Within DFT-r2SCAN, Pb₂Sn₂STe₃ (#123) is found to have a R at 589 nm of 64.33 %, a n(589 nm) of 5.083, an optical constant k at λ = 589 nm of 4.472, a n(193 nm) of 1.366 and an optical constant k at λ = 193 nm of 1.338.
Sc₄O₃ (#139) was studied in MACE-MPA-0 (machine-learned potential), where its bulk modulus B equals 162 GPa.
Within PET-OMat-S (machine-learned potential), Fe2PtAl3 (P4/mmm) is found to have a cell volume per atom of 12.7 Å³ per atom.
Within LAK, ZnWO₄ (zinc tungstate) (#88) is found to have a calculated minimum direct energy gap of 2.662 eV.
Within DFT-PBEsol, TaCo₄Al₅ (#123) is found to have a bulk modulus B of 186 GPa.
Co₃Pt₂Cu (#12) was studied in SCAN+rVV10, where its magnetization M equals 1.05 μB/atom.
Within SevenNet-0 (machine-learned potential), Zn₂B₂SiO₇ (#113) is found to have a cell volume per atom of 9.4 Å³ per atom.
Within DFT-PBEsol, In₂Te (#8) is found to have a unit-cell edge length a of 13.12 Å, a b of 4.367 Å, a length of lattice vector c of 6.500 Å, a D_calc of 6.703 g/cm^3, a mean nearest-neighbour distance of 3.059 Å and a conventional-cell β of 108.1 °. As measured, In2Te (phase not stated) has a density of 6.47 g/cm³.
PbRhO₃ (#194) (keeping the BaRhO₃ lattice) was studied in DFT-HSE06, where its calculated energy band gap equals 0.00 eV.
Within HSE06+D3, Ge₃As₂Sb (#12) (biaxially strained by +1.5% in the (001) plane) is found to have a cell volume per atom of 26.1 Å³ per atom.
Within DFT-r2SCAN, NpN (neptunium nitride) (#225) (remark: doubtful) is found to have a polycrystalline shear modulus in the Voigt-Reuss-Hill approximation of 49.58 GPa, an E_VRH of 135.9 GPa, a single-crystal elastic constant C11 of 314.9 GPa, a single-crystal elastic constant C12 of 106.0 GPa, a single-crystal elastic constant C44 of 28.55 GPa and a Poisson's ratio (Voigt–Reuss–Hill average) of 0.371.
Within DFT-r2SCAN, NbAu₂ (#191) (biaxially strained by +2% in the (0001) plane) (remark: doubtful) is found to have a ⟨vF⟩ of 5.783 10⁵ m/s.
Within r2SCAN+D4, C28H12F4N4O2S2 (P-1) (at 4 GPa) (remark: doubtful) is found to have a me* of 1.24 m_e.
Within TASK, In₂Al₅Sb₆As (#160) is found to have a me* of 0.21 m_e.
Within DFT-PBEsol, ZrHf₂N (#129) is found to have a bulk modulus B of 148 GPa.
Within DFT-PBEsol, K₄Cu₂AsSb (#38) (-2% uniaxial deformation along [100]) is found to have a me* of 0.36 m_e.
Within DFT-PBEsol, K₂AuCuTe₂ (#12) is found to have a median energy of optical transitions of 3.701 eV.
Ba₃Mg₃In₂Ga (#189) was studied in DFT (LDA), where its density of electronic states g(E) within roughly 0.2 eV on either side of the Fermi level equals 0.904 states/eV per atom.
CoRuAl (#156) was studied in DFT-HSE06 (remark: doubtful), where its formation energy from the elements equals -0.09 eV/atom.
Within MACE-MPA-0 (machine-learned potential), Ba₂RuZnO₆ (#225) (remark: not the ground state) is found to have a cell volume per atom of 13.8 Å³ per atom.
Within DFT-PBEsol, TiGe (#198) is found to have a formation energy from the elements of -0.53 eV/atom.
Sc₃Ti₃P₂As₃Sb (#8) was studied in DFT-PBEsol, where its density of electronic states g(E) within roughly 0.4 eV on either side of the Fermi level equals 0.454 states/eV per atom.
SrMg₂Au₂Al₂ (#166) was studied in DFT-PBEsol, where its density of electronic states g(E) within roughly 0.2 eV on either side of the Fermi level equals 0.531 states/eV per atom.
Within DFT-r2SCAN, In2Si2O7 (C2/m) is found to have a cell volume per atom of 12.0 Å³ per atom. When it is measured, the volume is 11.89 Å³/atom (300 K, diffraction).
Within PET-OMAD-S (machine-learned potential), ZrTi2N3 (I4/mmm) (-1.5% uniaxial strain along [110]) is found to have an E_strain of 3.910 meV atom⁻¹ and a uniaxial stress (tension positive) of -8.426 GPa.
Within DFT-r2SCAN, Heusler Co2FeIn (Fm-3m) is found to have a D_calc of 9.140 g/cm^3, a mean nearest-neighbour distance of 2.573 Å, a unit-cell edge length a of 5.941 Å and an In-site bond length averaged over the 8 nearest neighbours of 2.573 Å. In experiments on it, a = 5.716 Å (diffraction).
Within SCAN, Ba₂RhPdSn₄ (#38) is found to have a density of electronic states g(E) within roughly 0.2 eV on either side of the Fermi level of 0.440 states/eV per atom.
Within r2SCAN+rVV10, CoCuSn (I4mm) (at 8 GPa) is found to have a density of electronic states g(E) within roughly 0.2 eV on either side of the Fermi level of 0.543 states/eV per atom, a ⟨vF⟩ of 4.362 10⁵ m/s, a spin polarization near the Fermi level of -31.45 % and a highest spin magnetic moment among all atomic sites of 0.918 μB.
Within DFT-HSE06, V₆MnCo (#65) (2.5 GPa) is found to have a density of electronic states g(E) within roughly 0.4 eV on either side of the Fermi level of 0.631 states/eV per atom.
Within DFT (LDA), FeCoGa (#156) (keeping the FeCoAl lattice) is found to have a density of electronic states g(E) within roughly 0.2 eV on either side of the Fermi level of 0.574 states/eV per atom, a spin polarization near the Fermi level of -9.74 % and a highest spin magnetic moment among all atomic sites of 2.508 μB.
Within DFT-r2SCAN, Zn₂PbSe₄ (#121) is found to have a single-crystal elastic constant C33 of 55.88 GPa, a single-crystal elastic constant C44 of 26.11 GPa, a Poisson's ratio (Voigt–Reuss–Hill average) of 0.261, a polycrystalline longitudinal sound velocity of 3.216 km/s, a transverse sound velocity vt of the polycrystalline aggregate of 1.829 km/s and a Debye temperature from elastic wave velocities of 203.8 K.
Within DFT-PBEsol, AlPb2NbO6 (Amm2) (remark: doubtful) is found to have a me* of 0.89 m_e.